| formula | symmetry | functional | remark | total magnetic moment per atom [Bohr magnetons per atom] | expt. |
|---|---|---|---|---|---|
| paraelectric tin hexaselenohypodiphosphate | - | HSE06+D3 | - | 0.00 | - |
| Tl2Cd3PoTe3 | P-3m1 | r2SCAN+rVV10 | - | 0.00 | - |
| intermetallic Ce₂RuAl₃ | R-3m | GGA-PBE | - | 0.11 | - |
| zinc manganese telluride ZnMn₂Te₄ | I-4 | r²SCAN | - | 1.14 | - |
| strontium hafnium oxide | P4mm | PBE0 | - | 0.00 | - |
| strontium superoxide | I4/mcm | r²SCAN | - | 0.00 | - |
| neodymium aluminum silicide NdAlSi | I4₁md | GGA-PBE | 4f moments left out | 0.00 | saturation moment per atom 0.9667 μB (noncentrosymmetric tetragonal I4_1md, single crystal, in a saturating field, 2 K, magnetometry) |
| yttrium bismuth sulfide Y₃BiS₆ | P2₁/m | r2SCAN+D4 | - | 0.00 | - |
| intermetallic Ni₃Pt | Pnma | r²SCAN | - | 0.66 | Ni0.75Pt0.25 (alloy): saturation moment per atom 0.44 μB |
| intermetallic V₄CoOsBe₂ | Pm | r²SCAN | - | 0.00 | - |
| LuCuO2 | P63/mmc | GGA-PBE | - | 0.00 | - |
| yttrium bismuth thorium oxide YBiThO₆ | P1 | r²SCAN | - | 0.00 | - |
| strontium ytterbium scandium oxide SrYbSc₂O₅ | Cmcm | GGA-PBE | - | 0.00 | - |
| nickel manganese titanium oxide NiMn₂TiO₆ | R3 | r2SCAN+rVV10 | - | 0.40 | - |
| thallium tantalum selenide Tl₃TaSe₆ | P1 | r²SCAN | - | 0.00 | - |
| nickel tantalum selenide NiTa₂Se₇ | C2/m | r²SCAN | - | 0.00 | - |
| (C₂H₂N₄)(Cl₂) | P-1 | r2SCAN+D4 | - | 0.00 | - |
| cesium palladium fluoride Cs₂PdF₇ | I4/mmm | r²SCAN | - | 0.10 | - |
| CuHgSI | Pna21 | r2SCAN+rVV10 | - | 0.00 | - |
| intermetallic URhIn₄Ga | P4/mmm | r²SCAN | - | 0.00 | - |
| tantalum nickel selenide Ta₄NiSe | P4/nmm | r2SCAN+rVV10 | - | 0.00 | - |
| lithium rhodium vanadium oxide LiRhVO₄ | Imma | r²SCAN | - | 0.00 | - |
| potassium bismuth oxide K₃BiO₄ | Pmn2₁ | GGA-PBE | - | 0.00 | - |
| magnesium silicofluoride | Fm-3m | r²SCAN | - | 0.00 | - |